formula & space group & system & functional & calculated band gap Eg [eV] & expt. \\
\hline
YAl3O6 & C2/m & - & HSE06 hybrid DFT & 6.73 & - \\
NbO₂F & Cc, #9 & - & r2SCAN meta-GGA & 2.47 & NbO2F (alloy, Pm-3m): band gap = 3.29 eV (UV-vis diffuse reflectance) \\
InHI₂ & Immm, #71 & - & DD-RSH-CAM with spin-orbit coupling & 2.03 & - \\
SrAu₄As₂ & R3̄m, #166 & - & r2SCAN meta-GGA & 0.00 & - \\
NaLiS & P63/mmc & - & DD-RSH-CAM & 5.32 & - \\
PtHgIn & F4̄3m, #216 & - & r2SCAN meta-GGA & 0.00 & - \\
Sr₂ZnMoN₄ & I4̄, #82 & - & DFT (PBE) & 1.89 & - \\
SrAl₅ & P6/mmm, #191 & - & DFT (PBE) & 0.00 & - \\
Sn₃Se₂S₄ & C2/m, #12 & - & HSE06 hybrid DFT & 1.90 & - \\
GeF2 & P-3m1 & - & rev-vdW-DF2 & 2.09 & - \\
garnet-type Ca₃Sc₂Ge₃O₁₂ & - & - & HSE06 hybrid DFT & 5.50 & - \\
In₂(NO₂)Cl₅ & Amm2, #38 & start: r²SCAN & GW (G0W0@r²SCAN) & 5.02 & - \\